{"compound": "monoclinic silica (SiO₂)", "space_group": "Cc", "system": "under biaxial strain of -0.8% in the (010) plane", "method": "DFT-r2SCAN", "lattice parameter along the a axis [angstrom]": 5.013, "b [angstrom]": 8.604, "lattice parameter c [angstrom]": 8.215, "ρ_calc [g cm⁻³]": 2.254, "mean NN distance [angstrom]": 1.607, "d_min(Si–first shell) [angstrom]": 1.603, "expt.": "SiO2 (Cc): a = 18.54, b = 4.99, c = 23.83 Å (X-ray diffraction, on the paper's own axes); unstrained SiO2 (tridymite, Cc): density 2.3 g/cm³"}
{"compound": "beta-tin", "method": "DFT-r2SCAN", "lattice parameter along the a axis [angstrom]": 5.859, "lattice parameter c [angstrom]": 3.214, "ρ_calc [g cm⁻³]": 7.146, "mean NN distance [angstrom]": 3.038, "d_min(Sn–first shell) [angstrom]": 3.038, "maximum first-shell bond length around tin [angstrom]": 3.214, "expt.": "a = 5.831 Å (β tetragonal), density 7.28 g/cm³ (white (β), 298 K)"}
{"compound": "ZrTiSnS6", "space_group": "P3m1", "system": "+2% uniaxial strain along [11-20]", "method": "r2SCAN+D3(BJ)", "lattice parameter along the a axis [angstrom]": 3.596, "lattice parameter c [angstrom]": 17.40, "ρ_calc [g cm⁻³]": 3.793, "mean NN distance [angstrom]": 2.510, "d_min(Zr–first shell) [angstrom]": 2.540, "maximum first-shell bond length around zirconium [angstrom]": 2.557}
{"compound": "triclinic Ag1 Hg1 Li1 Se3 Si1 Te1", "space_group": "P1", "method": "DFT-HSE06", "lattice parameter along the a axis [angstrom]": 5.911, "b [angstrom]": 5.907, "lattice parameter c [angstrom]": 7.297, "ρ_calc [g cm⁻³]": 5.572, "mean NN distance [angstrom]": 2.441}
{"compound": "tetragonal copper aluminum disulfide (CuAlS₂)", "space_group": "P4̄m2", "system": "at a pressure of 6 GPa", "method": "DFT-r2SCAN", "lattice parameter along the a axis [angstrom]": 3.642, "lattice parameter c [angstrom]": 5.201, "ρ_calc [g cm⁻³]": 3.722, "mean NN distance [angstrom]": 2.236, "d_min(Cu–first shell) [angstrom]": 2.241, "maximum first-shell bond length around copper [angstrom]": 2.241, "expt.": "CuAlS2 (I-42d) at ambient pressure: density 3.45 g/cm³"}
{"compound": "ε-InSe", "space_group": "P-6m2", "method": "r2SCAN+D3(BJ)", "lattice parameter along the a axis [angstrom]": 4.023, "lattice parameter c [angstrom]": 16.87, "ρ_calc [g cm⁻³]": 5.443, "mean NN distance [angstrom]": 2.643, "expt.": "a = 4.005, c = 16.64 Å (X-ray diffraction); InSe (rhombohedral, R3m): density 5.59 g/cm³"}
{"compound": "trigonal Li2 Nb2 S1 Se3", "space_group": "P3m1", "system": "uniaxial strain ε = -3% along [112̄0]", "method": "DFT-HSE06", "lattice parameter along the a axis [angstrom]": 3.442, "lattice parameter c [angstrom]": 13.49, "ρ_calc [g cm⁻³]": 5.727, "mean NN distance [angstrom]": 2.555, "d_min(Nb–first shell) [angstrom]": 2.489, "maximum first-shell bond length around niobium [angstrom]": 2.607}
{"compound": "monoclinic B3 In1 N4", "space_group": "Cm", "method": "DFT-r2SCAN", "lattice parameter along the a axis [angstrom]": 9.477, "b [angstrom]": 2.654, "lattice parameter c [angstrom]": 5.710, "ρ_calc [g cm⁻³]": 4.858, "mean NN distance [angstrom]": 1.567, "β (conventional cell) [deg]": 104.6}
{"compound": "tetragonal Co1 Nb2", "space_group": "I4/mcm", "method": "DFT-r2SCAN", "lattice parameter along the a axis [angstrom]": 6.078, "lattice parameter c [angstrom]": 5.000, "ρ_calc [g cm⁻³]": 8.800, "mean NN distance [angstrom]": 2.569, "d_min(Nb–first shell) [angstrom]": 2.603, "maximum first-shell bond length around niobium [angstrom]": 3.230}
{"compound": "tetragonal Ba1 S1 Se2", "space_group": "P4̄2₁m", "method": "DFT-HSE06", "lattice parameter along the a axis [angstrom]": 7.185, "lattice parameter c [angstrom]": 4.359, "ρ_calc [g cm⁻³]": 4.832, "mean NN distance [angstrom]": 2.506, "d_min(S–first shell) [angstrom]": 2.228, "maximum first-shell bond length around sulfur [angstrom]": 2.228}
{"compound": "monoclinic Br2 Cl1 I3 Rb2 Zr1", "space_group": "Cm", "system": "uniaxial strain ε = +2% along [001]", "method": "DFT-r2SCAN", "lattice parameter along the a axis [angstrom]": 10.71, "b [angstrom]": 11.61, "lattice parameter c [angstrom]": 7.850, "ρ_calc [g cm⁻³]": 3.908, "mean NN distance [angstrom]": 2.866, "d_min(Zr–first shell) [angstrom]": 2.456}
{"compound": "monoclinic Ba2 F1 N2", "space_group": "C2/c", "system": "under biaxial strain of -2% in the (001) plane", "method": "DFT-r2SCAN", "lattice parameter along the a axis [angstrom]": 13.63, "b [angstrom]": 4.097, "lattice parameter c [angstrom]": 7.125, "ρ_calc [g cm⁻³]": 5.537, "mean NN distance [angstrom]": 2.070, "d_min(N–first shell) [angstrom]": 1.281}